When Zr6WPt (space group I4/mmm) (under 4.5 GPa pressure) is calculated with r2SCAN, the softest optical mode frequency at q = 0 (negative if unstable) is 105.1 cm⁻¹.
We ran CHGNet 0.3.0 (machine-learned potential) on Ga5N3As2 (space group R3m) ((10-10) plane strained biaxially by +2%, remaining dimensions unchanged) and found that its softest optical mode frequency at q = 0 (negative if unstable) is 29.37 cm⁻¹.
We ran PBEsol on NaLiBe2Sb2 (space group P-3m1) (uniaxial strain ε = +2.4% along [11-20]) (remark: without LO-TO splitting) and found that its ω_max(Γ) is 470 cm⁻¹.
When HfTa2VC2 (space group Pm) (at the lattice parameters of TiTa2VC2) is calculated with HSE06, the calculated band gap is 0.0 eV.
When Ta3Pd2 (space group I4/mmm) (on the lattice of V3Pd2) is calculated with BEEF-vdW, the N(E) within ~0.2 eV of EF is 0.613 states/eV per atom.
When CaFe2O3 (space group Immm) is calculated with HSE06, the maximum site-projected spin moment is 3.586 Bohr magnetons.
When ScGaAl2N4 (space group P2/m) is calculated with MACE-MPA-0+D3(BJ) (machine-learned potential) (remark: without LO-TO splitting), the ω_max(Γ) is 691 cm⁻¹.
We ran PBEsol on La6InAgZn4 (space group I4/mmm) (uniaxial strain ε = -1.2% along [001]) and found that its calculated band gap is 0.0 eV.
When Cd4BeSeTe4 (space group I-4m2) is calculated with LDA, the formation energy from the elements is -0.4 eV per atom.
We ran EAM (force field) on Pt5Pd (space group Cmmm) (applied [001]–[100] shear of +3%) and found that its strain energy is 3.388 meV atom⁻¹ and its stress in shear is 2.402 GPa.
We ran PBEsol+D3(BJ) on NaBiF6 (space group R-3) and found that its mean atomic volume is 15 Å³ per atom. In the lab, it shows a volume of 16.36 Å³/atom (diffraction).
We ran HSE06 on Ca2CdZnO4 (space group I-42m) and found that its calculated band gap is 3.0 eV.
When Cs2CaI3Cl (space group Immm) is calculated with PBEsol, the mean atomic volume is 44 Å³ per atom.
When Ta3VSn4 (space group Amm2) is calculated with PET-OMat-S (machine-learned potential), the formation energy from the elements is 0.1 eV per atom.
When InGa2AlO6 (space group R-3) is calculated with LDA, the mean atomic volume is 10 Å³ per atom.
When YHfTiIr2 (space group F222) is calculated with optB88-vdW, the mean atomic volume is 21 Å³ per atom.